DFT results

[DFT-PBEsol] NbWRuNi5 (space group Pmm2), -3% biaxial strain in the (001) plane: volume = 11.9 Å³/atom
[DFT-PBEsol] Sr2TiBiSe6 (space group R-3): volume = 27.3 Å³/atom
[HSE06+D3] CO (space group Pnma), at a pressure of 1 GPa (remark: doubtful): hole mass (harmonic mean over directions) = 4.147 m_e
[DFT-PBEsol] InZrN2 (space group P4/mmm): volume = 12.5 Å³/atom
[hybrid DFT (HSE06)] B2AsBi (space group R3m), +2% uniaxial deformation along [11-20]: calculated band gap = 0.61 eV
[SevenNet-l3i5 (machine-learned potential)] TaPtNi2 (space group P4/mmm): shear modulus (Hill average) = 55.98 GPa, Young's modulus (Hill average) = 155.0 GPa, elastic constant C11 = 327.0 GPa, elastic constant C12 = 187.0 GPa, elastic constant C13 = 193.0 GPa, elastic constant C33 = 243.4 GPa
[hybrid DFT (HSE06)] Pb4Se3Te, sheet (remark: doubtful: it includes the strain energy of another functional's geometry): formation energy = -0.49 eV/atom
[hybrid DFT (HSE06)] MgPd6Ga (space group P4/mmm): volume = 15.0 Å³/atom
[vdW-DF3-opt2] Ni3Te2 (space group Cmcm): density of states within about 0.2 eV of the Fermi level = 0.691 states/eV per atom
[DFT (r2SCAN)] SnIn2Se4 (space group R-3m): density of states within about 0.2 eV of the Fermi level = 0.072 states/eV per atom
[hybrid DFT (HSE06)] CoNi2Ag3Al6 (space group Pm): density of states within about 0.4 eV of the Fermi level = 0.209 states/eV per atom, spin polarisation near the Fermi level = -9.85 %, largest spin moment on one atom = 1.396 μB
[HSE06+D3] CO2 (space group Pbcn): calculated band gap = 8.34 eV
[DFT-PBEsol] AuPbTeF (space group P4/nmm): calculated band gap = 0.40 eV
[DFT (r2SCAN)] FeCu3C6N6 (space group P-31m), in the FeAg3C6N6 lattice: magnetic moment = 0.06 μB/atom
[PET-OMat-S (machine-learned potential)] LiMnIrO6 (space group P-31c): shear modulus (Hill average) = 30.71 GPa, Young's modulus (Hill average) = 78.15 GPa, highest zone-centre vibration of the computed cell = 657.7 cm⁻¹, energy relative to the P312 order = 0.033 meV/atom, Poisson's ratio (Hill average) = 0.272, longitudinal speed of sound in a polycrystal = 4.128 km/s
[DFT (r2SCAN)] NaNbTe2 (space group P-6m2): electron effective mass = 0.50 m_e
[HISS] Mg5Ir6Al (space group Immm): density of states within about 0.4 eV of the Fermi level = 0.333 states/eV per atom
[DFT-PBEsol] FeAu2In (space group Pmmm) (remark: doubtful): magnetocrystalline anisotropy (positive for an easy axis) = 0.217 meV/atom
[optB88-vdW] Pb2AlNbO6 (space group Fm-3m): formation energy = -2.57 eV/atom
[DFT-PBEsol] ZrCu2Sn (space group P6_3/mmc): reflectance at 589 nm = 55.69 %, refractive index at 589 nm = 4.694, extinction coefficient at 589 nm = 3.155, refractive index at 193 nm = 1.411, extinction coefficient at 193 nm = 2.340
[rVV10] Fe3GeTe2 (space group P6_3/mmc): volume = 19.9 Å³/atom
[HSE06+BSE] Ba3Sc4O9 (space group R-3), -2% biaxial strain in the (0001) plane: refractive index at 589 nm with excitons = 2.177
[DFT-PBEsol] K2ZrF6 (space group P-62m): bulk modulus = 55 GPa
[SevenNet-0 (machine-learned potential)] In3IrO (space group R-3c): volume = 18.0 Å³/atom
[DFT (r2SCAN)] TiW2Al6 (space group C222), at a pressure of 9 GPa: volume = 14.7 Å³/atom
[hybrid DFT (HSE06)] K2Sn4SeS7 (space group P1), (010) plane strained biaxially by +1%: lattice constant a = 6.397 Å, lattice constant b = 7.290 Å, lattice constant c = 9.928 Å, density = 3.239 g/cm³, mean distance to the nearest neighbour = 2.521 Å, shortest distance from K to its first shell of neighbours = 3.254 Å
[HSE06+D3(BJ)] Y2S2Se (space group R-3m): calculated band gap = 3.16 eV
[HSE06+D3] CCl3F3Si (space group C2/m), +2.4% strain along the [100] axis, no transverse cell relaxation: calculated smallest direct gap = 7.945 eV
[DFT-PBEsol] Ir2In5 (space group C2/c) (remark: without LO-TO splitting): highest zone-center phonon = 225 cm-1
[DFT-PBEsol] HgS (space group R3m): volume = 25.5 Å³/atom [observed: HgS (F-43m): volume 25.05 Å³/atom (diffraction)]
[DFT (r2SCAN)] YTa7O19 (space group P-6c2): lowest optical phonon at the zone centre (negative if imaginary) = 42.31 cm⁻¹, mean electronic relative permittivity = 5.056, long-wavelength refractive index (mean over directions) = 2.249, birefringence (extraordinary less ordinary index) = 0.061
[rVV10] C6Al2Cl10N2S4 (space group P-1), at a pressure of 1 GPa (remark: without LO-TO splitting): highest zone-center phonon = 1498 cm-1